Computed values

TaSi$_2$(001) slab (I4/mmm, tetragonal), slab thickness = 12.2 Å; PBE; DOS within ~0.2 eV of E$_F$ 0.327 states/eV per atom
K$_5$Ba$_2$Sb$_3$(100) slab (I4/mmm, tetragonal), slab thickness = 8.7 Å; r2SCAN+D3(BJ)-ATM; work function 2.43 eV
zinc-blende TiC(110) slab, slab thickness = 11.7 Å; PBEsol (remark: doubtful: it includes the strain energy of another functional's geometry); E$_{surf}$ 2.05 J m⁻² [experiment: TiC (Fm-3m): mean surface energy = 1.19 J/m² (face)]
CdHgS2 (Pmn21), (110) surface, 14.6 Å film; PBE; IP 5.76 eV
CuPt-ordered In$_{0.5}$Ga$_{0.5}$Sb; r2SCAN; mean atomic volume 32.0 Å^3/atom
brookite TiO$_2$(010) slab, slab thickness = 13.9 Å; LDA; IP 8.05 eV [experiment: TiO2 (anatase, I41/amd): ionisation energy = 7.3 eV (valence band maximum relative to vacuum)]
NaBaPbReO$_6$ (F-43m, cubic); LAK; mean atomic volume 14.3 Å^3/atom
Ge$_5$SiAsP$_5$, substitutional sulfur on the phosphorus site (site 2 of 5) in a sheet, 20% S substitution; PBE+D3(BJ); calculated largest energy gap near the Fermi level 0.451 eV; calculated HOMO-LUMO gap 0.000 eV
thortveitite-type Cd$_2$As$_2$O$_7$(110) slab (C2/m, monoclinic), slab thickness = 5.6 Å; HSE06@PBE; calculated minimum direct band gap 3.766 eV
IrCuAl$_4$ (I422, tetragonal), substitutional zinc on the copper site, on 1 of 4 sublattice sites; PBE; DOS within ~0.4 eV of E$_F$ 0.406 states/eV per atom
CoNiSi$_2$(010) slab (Pmn2$_1$, orthorhombic), slab thickness = 5.2 Å; PBEsol; work function 5.01 eV
CuZnO$_2$ (P3m1, trigonal); AM05; DOS within ~0.4 eV of E$_F$ 0.760 states/eV per atom
ordered W$_{0.8}$Mo$_{0.2}$(110) slab (C2/m, monoclinic), slab thickness = 12.7 Å; optB88-vdW; work function 4.64 eV
ordered Ta$_{1.5}$Nb$_{0.5}$CN (I4/mmm, tetragonal); r2SCAN; DOS within ~0.4 eV of E$_F$ 0.368 states/eV per atom; mixing energy relative to Nb$_2$CN and Ta$_2$CN in the P4/mmm structure 3.738 meV atom⁻¹
NaMnFeAs2 (Cmme); LDA; DOS within ~0.4 eV of E$_F$ 0.786 states/eV per atom; spin polarisation in the vicinity of the Fermi level -39.72 %; maximum local spin moment 1.587 Bohr magnetons
SnSi3 (P-6m2), neutral Si vacancy (next to 1 Si and 3 Sn), 32-atom cell; LAK; DOS within ~0.4 eV of E$_F$ 0.160 states/eV per atom
ordered In$_{0.5}$Ga$_{0.5}$S$_{0.5}$Se$_{0.5}$ (P-6m2, hexagonal), substitutional phosphorus on the selenium site, on 1 of 8 sublattice sites; HSE06 (remark: doubtful); total spin moment per cell 0.500 Bohr magnetons; maximum local spin moment 0.117 Bohr magnetons
CsCl-type ScRu; r2SCAN; DOS within ~0.4 eV of E$_F$ 0.818 states/eV per atom
ordered Hf$_{0.75}$Ti$_{0.25}$Se$_2$ (C2/m, monoclinic); PBE+D3(BJ); DOS within ~0.4 eV of E$_F$ 0.192 states/eV per atom
MoSeTe (Pmma, orthorhombic), 2D sheet, 1L; HSE06@PBE; calculated VBM–CBM gap 1.74 eV
cristobalite-type GeO$_2$ (P4$_1$2$_1$2, tetragonal); PET-MAD-S 1.6 (machine-learned potential); mean atomic volume 14.7 Å^3/atom [experiment: GeO2 (P42/mnm): volume = 9.20 Å³/atom (diffraction)]
BaSr3S6 (Imm2); PET-OMat-S+D3(BJ) (machine-learned potential); formation energy per atom -1.77 eV/atom
VNbCN (P3m1, trigonal); PET-OMat-S (machine-learned potential); elastic stiffness constant C$_{44}$ 94.33 GPa
Sn3Si (P1); MACE-MPA-0 (machine-learned potential) (remark: doubtful); formation energy per atom 0.16 eV/atom